According to revPBE, CuV2S4 (Fd-3m) has a spin moment of Cu of 0.00 μB and a spin moment of V of 1.23 μB. According to MS2, IrSn2 (Fm-3m) has a lattice constant a of 6.382 Å. In experiments on it, a = 6.338 Å (diffraction). At the DFT (PBE) level, monoclinic Cu2GeS3 shows an elastic constant C33 of 127 GPa, an elastic constant C44 of 27.7 GPa and an elastic constant C66 of 38.8 GPa. At the rev-vdW-DF2 level, Nb shows a bulk modulus of 177 GPa. In experiments on Nb (Im-3m), the bulk modulus is 170.3 GPa (bcc). According to B3LYP, orthorhombic GdAlO3 has a lattice constant a of 5.370 Å, a lattice constant b of 7.498 Å and a lattice constant c of 5.276 Å. Measurements on GdAlO3 (Pnma) find a = 5.29, b = 7.44, c = 5.25 Å (powder XRD, on the paper's own axes). According to B3LYP, GaAs has an isotropic shear modulus of 45.7 GPa, an isotropic Young's modulus of 110 GPa, an isotropic Poisson's ratio of 0.205, an elastic constant C11 of 106 GPa, an elastic constant C12 of 40.2 GPa and an elastic constant C13 of 40.2 GPa. When it is measured, the shear modulus is 46.6 GPa, the Young's modulus is 117 GPa, the Poisson's ratio is 0.29 (sphalerite), the C11 is 118.8 GPa (single crystal, 298 K, adiabatic) and the C12 is 54 GPa (zincblende, 298 K). At the PBE+D3 level, 1T-FeI2 (remark: D3 may have made this false) shows a formation energy of -0.13 eV/atom. Measurements on FeI2 (P-3m1) find a formation enthalpy of -104.6 kJ/mol (single crystal, 298.15 K, decomposition equilibrium). At the LAK level, delafossite CuInO2 (R-3m) shows a volume of 14.2 Å³/atom. When it is measured, the volume is 13.60 Å³/atom (diffraction).